Calculated properties

Within r²SCAN+rVV10, Ru incorporated on the Ir sublattice in Ir$_{2}$MnV (space group P4/mmm, no. 123) (1-in-16 replacement) (remark: doubtful) is found to have an electronic DOS in a window of about ±0.4 eV centered on the Fermi energy of 0.832 states/eV per atom, a spin polarisation in the vicinity of the Fermi level of -38.26 %, a cell spin magnetic moment of 15.71 μ_B and a largest on-site spin moment of 3.228 μ_B.
RhLa (space group P2$_{1}$/m, no. 11) was studied in HSE06, where its electronic DOS in a window of about ±0.4 eV centered on the Fermi energy equals 0.357 states/eV per atom.
RuLiRbF$_{6}$ (11-20) (space group P312, no. 149) (d$_{slab}$ = 7.9 Å) was studied in HSE06, where its E$_{vac}$ − E$_{VBM}$ equals 7.12 eV.
A neutral Zr vacancy (15-fold site) in Zr3AuC (space group Cmcm) (30-atom cell) was studied in r2SCAN, where its displacement d$_{max}$ of the most displaced host atom equals 0.166 Å.
InAuHf (space group P-6m2, no. 187) was studied in PBEsol, where its θ$_{D}$ from elastic constants equals 248.0 K.
Cu incorporated on the Ti sublattice in ilmenite-type TiMgO$_{3}$ (dopant: Cu, 7.14%) was studied in HSE06 (remark: doubtful: the cells may be in different spin or electronic states, so their differences needn't come from the stated change), where its theoretical max. energy gap near E$_{F}$ equals 2.174 eV, its theoretical HOMO-LUMO gap equals 1.182 eV and its largest on-site spin moment equals 0.521 μ_B. In experiments on undoped TiMgO3 (R-3), the band gap is 3.7 eV (298 K).
Within MACE-MPA-0 (machine-learned potential), Pd$_{3}$Sb$_{2}$ (space group Ibam, no. 72) (remark: without LO-TO splitting) is found to have a highest optical phonon frequency at Γ of 249 cm-1.
Within PBEsol, F incorporated on the O sublattice (site 1 of 3) in Zn$_{2}$MnO$_{3}$ (space group Cc, no. 9) (1-in-18 replacement) (remark: doubtful: it relaxed to a cell whose proportions differ from the given one's by over 8%) is found to have an energy of substitution of 0.15 eV.
Within HSE06, a (001)-oriented slab of ScYSb$_{2}$ (roughly 8 Å in thickness, corresponding to a {110} face of the cubic parent) (remark: doubtful: this k-mesh is coarse for a metal) is found to have a work function of 3.95 eV.
ordered Ta$_{2}$Mo$_{0.5}$W$_{0.5}$O$_{6}$ (space group C2/m, no. 12) was studied in r2SCAN, where its volume equals 11.6 A^3/atom.
A neutral Mo vacancy in Ti3MoSi4 (space group Pmmm) (32-atom cell) was studied in PBEsol, where its electronic DOS in a window of about ±0.4 eV centered on the Fermi energy equals 0.660 states/eV per atom.
Within LDA, CdMg$_{2}$S$_{2}$Se (010) (space group Cmc2$_{1}$, no. 36) (d$_{slab}$ = 3.6 Å) is found to have an E$_{vac}$ − E$_{VBM}$ of 6.38 eV.
Ag incorporated on the Cd sublattice in CdGeN$_{2}$ (space group I-42d, no. 122) (dopant: Ag, 25%) was studied in optB88-vdW, where its theoretical max. energy gap near E$_{F}$ equals 0.314 eV and its theoretical HOMO-LUMO gap equals 0.000 eV.
Within HSE06, Ag$_{3}$Ba$_{2}$Se$_{2}$S$_{2}$ (space group I4/mmm, no. 139) is found to have a theoretical E$_{gap}$ of 0.00 eV.
Within PBEsol, a neutral vacancy on the Ge sublattice (site 9 of 11) in ordered Sn$_{0.0625}$Ge$_{0.9375}$ (space group Amm2, no. 38) (32-atom supercell, Sn-rich conditions) (remark: doubtful) is found to have an E$_{form}$ of 2.26 eV.
Within HSE06, the (110) surface of Ti3MnPd4 (space group P4/mmm) (8.7 Å film) is found to have a work function of 4.29 eV.
Within r2SCAN, NbO$_{2}$ (space group Cmcm, no. 63) is found to have an electronic DOS in a window of about ±0.4 eV centered on the Fermi energy of 0.420 states/eV per atom.
Ag incorporated on the Zn sublattice (site 2 of 3) in Zn$_{4}$PdPt$_{3}$Ca$_{2}$ (space group C222, no. 21) (1-in-12 replacement) was studied in HSE06, where its electronic DOS in a window of about ±0.4 eV centered on the Fermi energy equals 0.231 states/eV per atom.
A freestanding sheet of GeP (space group R3m, no. 160) (number of layers: 4) was studied in r²SCAN+D3(BJ) (remark: doubtful), where its E$_{vac}$ − E$_{VBM}$ equals 4.91 eV.
A freestanding sheet of ordered WS$_{1.5}$Te$_{0.5}$ (space group P2/m, no. 10) (number of layers: 2) was studied in TASK, where its E$_{vac}$ − E$_{VBM}$ equals 5.77 eV.
AlCr$_{2}$ (10-10) (space group P-3m1, no. 164) (d$_{slab}$ = 3.5 Å) was studied in PBEsol, where its theoretical E$_{gap}$ equals 0.00 eV.
Within r²SCAN+D3(BJ)-ATM, KPF$_{6}$ (space group R-3, no. 148) is found to have a volume of 12.7 A^3/atom. Experiment gives KPF6 (Pa-3) a volume of 14.32 Å³/atom (diffraction).
A sheet of Ni2SeS3 (space group P-3m1) (2 layers) was studied in optB88-vdW (remark: doubtful), where its work function equals 5.49 eV.
ordered In$_{0.2}$Al$_{0.8}$P$_{0.8}$As$_{0.2}$ (11-20) (space group R3m, no. 160) (d$_{slab}$ = 7.9 Å) was studied in PBEsol, where its surface energy σ equals 0.84 J/m^2.